compound & symmetry & theory & remark & result & lab value \\
\hline
Ba3SrPt4Ni4 & Pmm2 & GGA-PBEsol & - & average volume per atom 18.6 Å³/atom & - \\
CuInSSe & I212121 & PET-MAD-S 1.6 (machine-learned potential) & - & formation energy -0.60 eV atom⁻¹ & - \\
CsK4H5 & C2/m & r²SCAN & - & frequency of the lowest Γ-point optical mode (negative values denote imaginary frequencies) 45.14 1/cm; mean high-frequency relative permittivity 2.669; long-wavelength index of refraction (isotropic average) 1.634 & - \\
ScTiFe2Re2 & Imm2 & SOGGA & - & magnetic moment 0.45 μ_B/atom & - \\
AgInTe2 & P-4m2 & PET-MAD-S 1.6 (machine-learned potential) & - & formation energy -0.37 eV atom⁻¹ & AgInTe2 (I-42d): formation enthalpy = -115 kJ/mol (at 298 K, by electromotive force measurements) \\
In2Ga4Te3SSe2 & Cm & rVV10 & - & formation energy -0.40 eV atom⁻¹ & - \\
Ru6Ge2Si & P-6 & HSEsol & - & calculated energy gap 0.00 eV & - \\
AgCu & P63/mmc & PET-OMat-S (machine-learned potential) & doubtful: the cell is unstable against strain in DFT & second-order elastic constant C11 75.95 GPa; second-order elastic constant C12 102.9 GPa; second-order elastic constant C13 65.41 GPa; second-order elastic constant C33 131.4 GPa; second-order elastic constant C44 30.61 GPa & - \\
Sc2CoPd & P4/mmm & optB88-vdW & - & average volume per atom 16.5 Å³/atom & - \\
ScAl2CNO & R-3m & GGA-PBEsol & - & formation energy -1.66 eV atom⁻¹ & - \\
AgZnVSO3 & P1 & MACE-MPA-0 (machine-learned potential) & - & average volume per atom 18.2 Å³/atom & - \\
MnRu3Ga2 & P-3m1 & GGA-PBEsol & without LO-TO splitting & maximum zone-center phonon frequency (no LO-TO splitting) 262 1/cm & - \\